Computed values

1. fluorite-type CoSi2: optB88-vdW average volume per atom 13 Å^3/atom; vs experiment: volume 12.87 Å³/atom (diffraction)
2. La2Ni2GaAs (space group Imm2, orthorhombic), +0.5% biaxial strain in the (001) plane: PBEsol average volume per atom 20 Å^3/atom
3. Ni2InSn (space group Fm-3m, cubic), -1% biaxial strain in the (001) plane: PET-OMat-S (machine-learned potential) average volume per atom 16 Å^3/atom
4. Li2F (space group P-3m1, trigonal): LDA average volume per atom 11 Å^3/atom
5. Fe3PtNi8 (space group C2/m): EAM (force field) average volume per atom 11 Å^3/atom
6. NaLiTaNbO6 (space group R3), +0.75% biaxial strain in the (0001) plane: PBEsol average volume per atom 11 Å^3/atom
7. PtNi3GeSi3 (space group Pm, monoclinic): r2SCAN average volume per atom 13 Å^3/atom
8. Ba2SbNbO6 (space group P4/mmm, tetragonal): MACE-MPA-0 (machine-learned potential) average volume per atom 16 Å^3/atom
9. AlInGa2As4 (space group P-4m2, tetragonal), -2.25% uniaxial strain along [110]: PBEsol average volume per atom 24 Å^3/atom
10. Co4GeSi (space group P-6m2, hexagonal): PET-OMat-S (machine-learned potential) average volume per atom 11 Å^3/atom
11. SmFe2Zn (space group Pnma, orthorhombic): PBE average volume per atom 18 Å^3/atom
12. TeMoO6 (space group P4/mmm, tetragonal): MACE-MPA-0 (machine-learned potential) average volume per atom 14 Å^3/atom